DFT results

Formula, Symmetry, System, Method, Remark, Result, experimental value
Ga4Te2SeS, "Pm, monoclinic", -, PBE+D3(BJ), -, energy of formation -0.4 eV/atom, -
WMo3Se4Te4, P-6m2, -, HSE03, "doubtful: the step to a band edge, which was taken from another method's bands, may not hold here", calculated band gap 0.0 eV, -
β-NiAl, -, +1% axial strain in the [111] direction, PW91, -, volume 12 Å³/atom, unstrained NiAl (Pm-3m): volume 11.96 Å³/atom (diffraction)
GaAlNP, "P3m1, trigonal", -, DFT-PBE, -, volume 15 Å³/atom, -
fcc Cu, -, at 7.5 GPa, DFT-PBEsol, -, lattice constant a 3.518 Å; density 9.695 g/cm³; mean distance to the nearest neighbour 2.488 Å; shortest distance from Cu to its first shell of neighbours 2.488 Å; longest distance from Cu to its first shell of neighbours 2.488 Å; change in volume -3.999 %, "Cu (Fm-3m) at ambient pressure: density 8960 kg/m³ (at STP); Cu (fcc, Fm-3m) at ambient pressure: a = 3.608 Å (293 K)"
MgCd2CuO4, "P3m1, trigonal", -, MACE-MPA-0 (machine-learned potential), -, elastic constant C44 13.35 GPa, -
Ca2TiSnO6, "I4/m, tetragonal", -, DFT-PBE, -, calculated smallest direct gap 3.205 eV, -
CdZnS2, "P3m1, trigonal", -, DFT (LDA), -, volume 21 Å³/atom, -
Si2CGe, "P-4m2, tetragonal", -, LAK, -, energy of formation 0.3 eV/atom, -
LaFe3Si2, "P6/mmm, hexagonal", "biaxially strained by +2.4% in the (0001) plane, cell otherwise fixed", MACE-MPA-0 (machine-learned potential), -, "energy relative to the unstrained cell 13.13 meV/atom; mean in-plane stress, positive in tension 5.417 GPa", -
Fe3Ni5, "Pmm2, orthorhombic", "biaxially strained by +1% in the (001) plane, cell otherwise fixed", DFT (LDA), -, calculated band gap 0.0 eV, -
c-HfO2, -, -, GW (G₀W₀@PBE), -, calculated band gap 5.2 eV, HfO2 (phase not stated): band gap 5.68 eV
MnFeGaAs, P21, +2.25% biaxial strain in the (010) plane, DFT (LDA), -, "density of states within about 0.2 eV of the Fermi level 0.692 states/eV per atom; spin polarisation near the Fermi level -54.41 %; largest spin moment on one atom 2.167 μB; energy relative to the unstrained cell 11.27 meV/atom; mean in-plane stress, positive in tension 5.996 GPa", -
PdAuSn2, "P-3m1, trigonal", +2% axial strain in the [0001] direction, CHGNet 0.3.0 (machine-learned potential), -, "energy relative to the unstrained cell 0.851 meV/atom; uniaxial stress, positive in tension 0.543 GPa", -
AlInGa6Sb6As2, "Imm2, orthorhombic", -2.4% axial strain in the [010] direction, DFT-r2SCAN, -, calculated band gap 0.0 eV, -
NbMo2C3, "P-62m, hexagonal", at 10 GPa, DFT-PBEsol, -, density of states within about 0.2 eV of the Fermi level 0.364 states/eV per atom, -
Mg5ZnS6, "C2/m, monoclinic", -2% axial strain in the [100] direction, SevenNet-0 (machine-learned potential), -, "energy relative to the unstrained cell 2.307 meV/atom; uniaxial stress, positive in tension -2.112 GPa", -
HfZrGe2O8, "Pm, monoclinic", -, DFT-PBE, -, calculated smallest direct gap 1.830 eV, -
Ir5Ni, "P-6m2, hexagonal", -, DFT (LDA), -, calculated band gap 0.0 eV, -
cubic BaTiO3, "Pm-3m, cubic", -, DFT-PBE, -, volume 13 Å³/atom, volume 13.61 Å³/atom (diffraction)
WMoCu3Al3, "Pmm2, orthorhombic", -0.8% axial strain in the [100] direction, DFT-PBE, -, longest distance from Al to its first shell of neighbours 2.846 Å; mean transverse strain 0.339 %, -
CuCl2, "P4/mmm, tetragonal", -, PBE+D3(BJ), -, mean Fermi velocity 4.177 10⁵ m/s, -
Lu2ScAlO6, "I4/m, tetragonal", -, PBE+rVV10L, doubtful, hole mass (harmonic mean over directions) 1.293 m_e, -
InAl2GaO6, "R3, rhombohedral", -, MACE-MPA-0 (machine-learned potential), -, volume 10 Å³/atom, -